Simulation summary

Calculations on rhombohedral La2ZnNiO6 in #148 with HSE yield a crystal density of 7.210 g/cm³, a mean nearest-neighbor separation of 1.993 Å, an a-axis lattice constant of 5.504 Å, a cell parameter along the c axis of 13.11 Å and an average distance from the Ni site to its 6 nearest neighbors of 1.863 Å.

With r²SCAN, we obtain for tetragonal Zr8In in #139 a crystal density of 6.772 g/cm³, a mean nearest-neighbor separation of 3.164 Å, an a-axis lattice constant of 9.755 Å, a cell parameter along the c axis of 4.353 Å and an average distance from the Zr site to its 12 nearest neighbors of 3.195 Å.

Calculations on trigonal ZrSn2SSe5 in #156 with r2SCAN+rVV10 yield a crystal density of 5.467 g/cm³, a mean nearest-neighbor separation of 2.678 Å, an a-axis lattice constant of 3.786 Å, a cell parameter along the c axis of 18.48 Å and an average distance from the Zr site to its 6 nearest neighbors of 2.691 Å.

With r²SCAN, we obtain for trigonal BeZn3Te4 in #156 a crystal density of 5.479 g/cm³, a mean nearest-neighbor separation of 2.573 Å, an a-axis lattice constant of 4.232 Å, a cell parameter along the c axis of 13.98 Å and an average distance from the Zn site to its 4 nearest neighbors of 2.626 Å.

With r²SCAN, we obtain for orthorhombic CsKAuSb in #40 a crystal density of 5.247 g/cm³, a mean nearest-neighbor separation of 3.126 Å, an a-axis lattice constant of 7.056 Å, a b of 7.877 Å, a cell parameter along the c axis of 11.18 Å and a mean Cs–neighbor distance (15 nearest neighbors) of 4.083 Å.

With r²SCAN, we obtain for Ir2RhAg in Pmm2 a crystal density of 16.74 g/cm³, a mean nearest-neighbor separation of 2.667 Å, an a-axis lattice constant of 2.733 Å, a b of 3.822 Å, a cell parameter along the c axis of 5.652 Å and an average distance from the Ag site to its 12 nearest neighbors of 2.788 Å.

With r²SCAN, we obtain for Li3CoNi5Ge3 in Imm2 a crystal density of 7.441 g/cm³, a mean nearest-neighbor separation of 2.410 Å, an a-axis lattice constant of 4.006 Å, a b of 12.01 Å, a cell parameter along the c axis of 5.482 Å and a mean Co–neighbor distance (8 nearest neighbors) of 2.422 Å.

Calculations on tetragonal KMgBN2 in #119 with r²SCAN yield a crystal density of 1.841 g/cm³, a mean nearest-neighbor separation of 1.780 Å, an a-axis lattice constant of 4.518 Å, a cell parameter along the c axis of 9.034 Å and an average distance from the K site to its 4 nearest neighbors of 2.438 Å.

With r²SCAN, we obtain for SnPb5SiC in I-4 a crystal density of 7.948 g/cm³, a mean nearest-neighbor separation of 2.547 Å, an a-axis lattice constant of 6.370 Å, a cell parameter along the c axis of 12.30 Å, a mean Si–neighbor distance (4 nearest neighbors) of 2.710 Å and a mean C–neighbor distance (4 nearest neighbors) of 2.346 Å.

Calculations on tetragonal Mg4RhNi in #123 with r²SCAN yield a crystal density of 4.287 g/cm³, a mean nearest-neighbor separation of 2.649 Å, an a-axis lattice constant of 3.135 Å, a cell parameter along the c axis of 10.20 Å and an average distance from the Ni site to its 8 nearest neighbors of 2.645 Å.

Calculations on tetragonal Ba2AgPO6 in #87 with HSE yield a crystal density of 6.575 g/cm³, a mean nearest-neighbor separation of 1.962 Å, an a-axis lattice constant of 5.371 Å, a cell parameter along the c axis of 8.921 Å and an average distance from the P site to its 6 nearest neighbors of 1.752 Å.

With r²SCAN, we obtain for trigonal RbCu3SSe in #156 a crystal density of 4.111 g/cm³, a mean nearest-neighbor separation of 2.393 Å, an a-axis lattice constant of 5.242 Å, a cell parameter along the c axis of 6.571 Å and an average distance from the Rb site to its 6 nearest neighbors of 3.449 Å.

With r²SCAN, we obtain for tetragonal InAl4N2As3 in #119 a crystal density of 4.464 g/cm³, a mean nearest-neighbor separation of 2.192 Å, an a-axis lattice constant of 3.709 Å, a cell parameter along the c axis of 25.71 Å and an average distance from the In site to its 4 nearest neighbors of 2.545 Å.

Calculations on Nb3Cu in Pm-3n with r²SCAN yield a crystal density of 8.567 g/cm³, a mean nearest-neighbor separation of 2.625 Å, an a-axis lattice constant of 5.100 Å and an average distance from the Cu site to its 12 nearest neighbors of 2.851 Å.

With r²SCAN, we obtain for tetragonal LaNiGe3 in #107 a crystal density of 7.343 g/cm³, a mean nearest-neighbor separation of 2.540 Å, an a-axis lattice constant of 4.404 Å, a cell parameter along the c axis of 9.687 Å and an average distance from the Ni site to its 5 nearest neighbors of 2.383 Å.

With r²SCAN, we obtain for Nb2VCu in Ama2 a crystal density of 8.049 g/cm³, a mean nearest-neighbor separation of 2.554 Å, an a-axis lattice constant of 5.035 Å, a b of 7.030 Å, a cell parameter along the c axis of 7.001 Å and an average distance from the Cu site to its 12 nearest neighbors of 2.787 Å.

With r²SCAN, we obtain for ZrPdAuSn in F-43m a crystal density of 11.32 g/cm³, a mean nearest-neighbor separation of 2.902 Å, an a-axis lattice constant of 6.702 Å and an average distance from the Au site to its 8 nearest neighbors of 2.902 Å.

Calculations on triclinic Cu2InBTe3Se in #1 with HSE yield a crystal density of 6.007 g/cm³, a mean nearest-neighbor separation of 2.334 Å, an a-axis lattice constant of 5.860 Å, a b of 5.878 Å, a cell parameter along the c axis of 7.033 Å and an average distance between each Se atom and its closest neighbour of 2.085 Å.

Calculations on monoclinic PoSe2 in #12 with r2SCAN+D3(BJ) yield a crystal density of 6.922 g/cm³, a mean nearest-neighbor separation of 2.584 Å and a mean Po–neighbor distance (2 nearest neighbors) of 2.906 Å.

Calculations on orthorhombic ordered ZnS0.75Te0.25 in #38 with r²SCAN yield a crystal density of 4.641 g/cm³, a mean nearest-neighbor separation of 2.374 Å, an a-axis lattice constant of 3.949 Å, a b of 7.898 Å, a cell parameter along the c axis of 11.13 Å and an average distance from the Zn site to its 4 nearest neighbors of 2.419 Å.

Calculations on tetragonal YFe2SiP in #107 with r²SCAN yield a crystal density of 6.103 g/cm³, a mean nearest-neighbor separation of 2.368 Å, an a-axis lattice constant of 3.871 Å, a cell parameter along the c axis of 9.428 Å and an average distance from the Y site to its 18 nearest neighbors of 3.080 Å.

With r²SCAN, we obtain for tetragonal CdNiSnSe4 in #82 (remark: not the ground state) a crystal density of 5.404 g/cm³, a mean nearest-neighbor separation of 2.445 Å, an a-axis lattice constant of 5.851 Å, a cell parameter along the c axis of 10.87 Å and an average distance from the Ni site to its 4 nearest neighbors of 2.378 Å.

With r²SCAN, we obtain for trigonal CGe7 in #156 a crystal density of 5.368 g/cm³, a mean nearest-neighbor separation of 2.277 Å, an a-axis lattice constant of 3.837 Å, a cell parameter along the c axis of 12.62 Å and an average distance from the C site to its 4 nearest neighbors of 2.213 Å.

Measurements on YTaO4 (C2/c) find b = 10.931 Å (powder X-ray diffraction, on the paper's own axes). Measurements on YTaO4 (phase not stated) find a density of 7.5 g/cm³ (Nb-activated phosphor). Calculations on M-type yttrium orthotantalate with r²SCAN yield a crystal density of 7.535 g/cm³, a mean nearest-neighbor separation of 1.960 Å, an a-axis lattice constant of 6.990 Å, a b of 10.97 Å, a cell parameter along the c axis of 5.060 Å and a lattice angle β of the conventional cell of 130.7 degrees.